First-principles data

Ca3Au4Zn7 (P-1), neutral Zn-on-Au antisite (5-fold site), 28-atom cell by rev-vdW-DF2 => density of states within about 0.4 eV of the Fermi energy 0.412 states/eV per atom
Ti5Sc3N8 (R-3m), O_N (next to 3 Sc and 3 Ti), 12.5% O by LDA+U => density of states within about 0.4 eV of the Fermi energy 0.369 states/eV per atom
Cu2Ni3Co (P3m1) by hybrid DFT (HSE06) => calculated bandgap 0.0 eV
rhombohedral Sb, Li_Sb, 1 in 32 by vdW-DF-C09 => density of states within about 0.4 eV of the Fermi energy 0.264 states/eV per atom
WSrO4 (C2/c), Sc_Sr, 1 in 4 by DFT (r2SCAN) => lattice constant a 7.365 angstrom, unit-cell edge length b 11.50 angstrom, unit-cell parameter c 5.221 angstrom, average distance from the dopant site to its 8 nearest neighbors 2.314 angstrom, change in cell volume per atom -8.624 %
ZnAu2MgBa (I-4m2), (1 0 0) surface, 8.7 Å film by hybrid DFT (HSE06) (remark: doubtful) => density of states within about 0.2 eV of the Fermi energy 0.481 states/eV per atom
Ni3Ti2Si4 (P-3m1) by PET-OMat-S (machine-learned potential) => average volume per atom 14 Å^3/atom
CoNi2W (Ama2) by hybrid DFT (HSE06) (remark: doubtful: the cells may be in different spin or electronic states, so their differences needn't come from the stated change) => average volume per atom 11 Å^3/atom
α-Pt2Si, Pb_Si, 1 in 8 by optB86b-vdW (remark: doubtful: it includes the strain energy of another functional's geometry) => substitutional energy 3.1 eV
Zn2Ca3Si4 (C2/m), (0 0 1) surface, 16.2 Å film by DFT (LDA) => E_vac − EF 4.0 eV
SnGe3C2 (P3m1), neutral Ge_i, 24-atom cell by DFT (r2SCAN) => density of states within about 0.4 eV of the Fermi energy 0.136 states/eV per atom
ZnHgMgS3 (Imm2), (0 1 0) surface, 6.0 Å film by SG4 => electron affinity χ 3.8 eV
mitrofanovite Pt3Te4 (R-3m), Ag_Pt (next to 3 Pt and 3 Te), 1 in 12 by r²SCAN+SOC (remark: doubtful: it includes the strain energy of another functional's geometry) => substitutional energy 1.2 eV
Zr6NbRh5 (Immm), (001) surface, 20.6 Å film by DFT (r2SCAN) => E_vac − EF 4.0 eV
Zn3PtCa3 (P-1), Cu_Pt, 1 in 4 by DFT (r2SCAN) => density of states within about 0.4 eV of the Fermi energy 0.580 states/eV per atom
MoO3-II (P21/m), Cd_Mo, 1 in 8 by optB86b-vdW (remark: doubtful: it includes the strain energy of another functional's geometry) => substitutional energy 10.5 eV
CaSrSi (F-43m), neutral v_Si, 24-atom cell, from the pure elements by DFT (r2SCAN) => defect formation enthalpy ΔHf 2.2 eV
SrHOI (P63mc) by DFT-PBEsol => formation energy -2.0 eV atom⁻¹
Rb2MoO4 (C2/m), S substituting for O (site 1 of 3), 1 in 16 by DFT (LDA) => calculated largest Eg near the Fermi energy 3.267 eV, calculated energy gap between occupied and unoccupied states 3.267 eV
rutile-type IrO2, (1 0 0) surface, 6.7 Å film by DFT-PBEsol => surface formation energy 2.2 J/m²
β-Mg2SiO4, In_Mg (site 1 of 3), 1 in 8 by MACE-MPA-0 (machine-learned potential) => substitutional energy 4.8 eV
Zn3AuAgRh (I4/mmm) by DFT-PBEsol => formation energy -0.3 eV atom⁻¹
NaCl-type YbP, neutral v_P, 32-atom cell by hybrid DFT (HSE06) => density of states within about 0.4 eV of the Fermi energy 1.060 states/eV per atom
Al2ZnSe4 (I-42m), Sn_Al, 1 in 10 by DFT (r2SCAN) => calculated largest Eg near the Fermi energy 1.222 eV, calculated energy gap between occupied and unoccupied states 0.325 eV; vs measured: Al2ZnSe4 (I-4): band gap 3.52 eV (at 13 K, by optical spectroscopy, on a single crystal)